{"compound": "triclinic Ga₂Se₂S", "space_group": "P1", "system": "neutral vacant sulfur site (site 2 of 2), 30-atom cell, from the pure elements", "method": "optB86b-vdW", "remark": "doubtful: it includes the strain energy of another functional's geometry", "defect formation energy [eV]": 3.0}
{"compound": "orthorhombic ordered W₀.₅Mo₀.₅N", "space_group": "Pmm2", "method": "DFT-PBEsol", "DOS near EF (about ±0.4 eV) [states/eV per atom]": 0.535}
{"compound": "orthorhombic ordered InP₀.₈As₀.₂", "space_group": "Imm2", "system": "(100) surface plane, 6.4 Å film", "method": "DFT-PBE", "electron affinity χ [eV]": 4.5}
{"compound": "orthorhombic BiIr₂NbS₈", "space_group": "Pmn2₁", "method": "r²SCAN+D3(BJ)-ATM", "remark": "doubtful: it includes the strain energy of another functional's geometry", "ΔHf [eV/atom]": -0.7}
{"compound": "orthorhombic Ga₂BAsSb₂", "space_group": "Imm2", "system": "(100) surface plane, 7.9 Å film", "method": "PBE+D3(BJ)", "remark": "doubtful: it includes the strain energy of another functional's geometry", "surface energy γ [J/m2]": 0.6}
{"compound": "orthorhombic Ti₂As₂O", "space_group": "Cmcm", "method": "DFT-PBE", "ΔHf [eV/atom]": -1.2}
{"compound": "CoCO3", "space_group": "R-3c", "expt.": "a = 4.66, c = 14.979 Å (calcite structure, powder, 300 K, energy-dispersive XRD)", "method": "DFT-PBEsol", "remark": "not the ground state", "a-axis lattice constant [Å]": 4.621, "c-axis length [Å]": 14.59}
{"compound": "monoclinic In₆NP₅", "space_group": "P2", "system": "neutral indium antisite on the phosphorus site (site 3 of 3), 24-atom cell, from the pure elements", "method": "AM05", "remark": "doubtful: it includes the strain energy of another functional's geometry", "defect formation energy [eV]": 2.1}
{"compound": "In2AlGaS6", "space_group": "P1", "method": "DFT-r2SCAN", "InGaS₃–InAlS₃ mixing energy (Cc endmembers as reference) [meV atom⁻¹]": 0.446}
{"compound": "orthorhombic CdPdO₂", "space_group": "Pmna", "system": "(110) surface plane, 3.5 Å film", "method": "DFT-PBEsol", "ionization potential [eV]": 5.5}
{"compound": "Ga2Al3P3As2", "space_group": "Cm", "method": "DFT-PBEsol", "mean atomic volume [A^3/atom]": 21}
{"compound": "tetragonal NbSF₂", "space_group": "P4/mmm", "system": "neutral vacant niobium site, 32-atom cell", "method": "DFT-PBE", "average outward breathing displacement of the defect's nearest neighbours [Å]": 0.213, "largest displacement of a host atom [Å]": 2.335}
{"compound": "ilmenite-type LiNbO₃", "space_group": "R-3", "system": "nitrogen at the oxygen position, 1 in 24", "method": "SevenNet-0 (machine-learned potential)", "substitution energy [eV]": 4.8}
{"compound": "hexagonal WAl₅", "space_group": "P6₃22", "system": "(10-10) surface plane, 4.3 Å film", "method": "DFT-PBE", "DOS near EF (about ±0.2 eV) [states/eV per atom]": 0.703}
{"compound": "gamma-TiCu", "space_group": "P4/nmm", "system": "(001) surface plane, 11.8 Å film", "method": "DFT-PBE", "workfunction [eV]": 4.1}
{"compound": "tetragonal In₃AsP₂", "space_group": "P4mm", "method": "DFT-PBE", "DOS near EF (about ±0.4 eV) [states/eV per atom]": 0.385}
{"compound": "orthorhombic PdSeS", "space_group": "Pca2₁", "system": "(100) surface plane, 5.8 Å film", "method": "WC", "ionization potential [eV]": 5.4}
{"compound": "monoclinic GeSiN₂O", "space_group": "Cc", "system": "(010) surface plane, 8.4 Å film", "method": "DFT (LDA)", "electron affinity χ [eV]": 4.5}
{"compound": "bct In", "system": "cadmium at a substitutional site, 1 in 27", "method": "DFT (LDA)", "DOS near EF (about ±0.4 eV) [states/eV per atom]": 0.418}
{"compound": "monoclinic HfTa₂MoW₂C₆", "space_group": "Pm", "method": "DFT-PBEsol", "ΔHf [eV/atom]": -0.3}
{"compound": "orthorhombic In₅N₄As", "space_group": "Imm2", "system": "(100) surface plane, 7.3 Å film", "method": "AM05", "theoretical Eg (direct) [eV]": 0.714}
{"compound": "HfNiSi", "space_group": "F-43m", "system": "(110) surface, 10.1 Å film", "method": "rev-vdW-DF2", "theoretical band gap [eV]": 0.0}
{"compound": "MnPd2Li", "space_group": "Fm-3m", "method": "DFT-PBEsol", "ΔHf [eV/atom]": -0.3}
{"compound": "WSi₂", "system": "(101)-oriented film, about 9 Å thick", "method": "DFT-PBEsol", "DOS near EF (about ±0.2 eV) [states/eV per atom]": 0.443}
{"compound": "CuBS2", "space_group": "I-42d", "expt.": "a = 5.044, c = 8.947 Å (powder X-ray diffraction)", "method": "DFT-r2SCAN", "a-axis lattice constant [Å]": 4.988, "c-axis length [Å]": 9.034}
{"compound": "trigonal SrGeTeS₆", "space_group": "P312", "system": "(11-20) surface plane, 12.7 Å film", "method": "DFT-r2SCAN", "remark": "doubtful: the cells may differ in a second way, such as a distortion that only some of them made, so their differences needn't come from the stated change", "ionization potential [eV]": 6.6}
{"compound": "hexagonal AgAu", "space_group": "P6₃/mmc", "expt.": "Ag0.5Au0.5 (alloy, Fm-3m): formation enthalpy = -0.95 kcal/mol (solid solution)", "method": "DFT-PBEsol", "ΔHf [eV/atom]": 0.0}
{"compound": "SnSiO4", "space_group": "C2", "method": "MACE-MPA-0 (machine-learned potential)", "remark": "without LO-TO splitting", "highest phonon wavenumber at q = 0 (without LO–TO splitting) [cm⁻¹]": 1079}
{"compound": "chalcopyrite In₀.₅Ga₀.₅Sb", "expt.": "In0.5Ga0.5Sb (alloy, F-43m): band gap = 0.43 eV", "method": "DFT-PBEsol", "theoretical band gap [eV]": 0.0}
{"compound": "orthorhombic ordered Cs₀.₅Rb₀.₅AuSe", "space_group": "Amm2", "system": "(010) surface plane, 10.8 Å film", "method": "DFT-PBE", "electron affinity χ [eV]": 2.5}
{"compound": "tetragonal ordered Ba₀.₅Ca₀.₅Hf₀.₅Ti₀.₅O₃", "space_group": "I-4", "method": "DFT (LDA)", "mean atomic volume [A^3/atom]": 12}
{"compound": "hexagonal ordered Ge₀.₇₅Si₀.₂₅", "space_group": "P6₃mc", "system": "(10-10) surface plane, 3.4 Å film, hydrogen-capped", "method": "PET-OMAD-S (machine-learned potential)", "γ (relative to bulk and molecular H₂) [J/m2]": 0.224}